First-principles data

LuScO3 (Pnma) by DFT-HSE06 → volume 11.9 Å³/atom
Ga2AlTe3 (C2/m, No. 12) by r2SCAN+rVV10 → volume 30.9 Å³/atom
EuBi2O4Br (P4/mmm, No. 123) by DFT-PBE → volume 18.4 Å³/atom [measured: volume 17.46 Å³/atom (diffraction)]
Li2ScTl (R-3m) by DFT-r2SCAN → volume 20.2 Å³/atom
K2Sr8O9 (R-3m, No. 166) by r2SCAN+rVV10 → volume 18.1 Å³/atom
CsNbTe3 (P6_3/mmc, No. 194) by r2SCAN+rVV10 → volume 35.5 Å³/atom
ThGeO4 (I41/a) by DFT-r2SCAN → volume 12.8 Å³/atom [measured: ThGeO4 (I41/amd): volume 14.24 Å³/atom (diffraction)]
Nb4O5 (I-4m2, No. 119) by DFT-r2SCAN → volume 12.3 Å³/atom [measured: Nb4O5 (P42/nmc): volume 11.83 Å³/atom (diffraction)]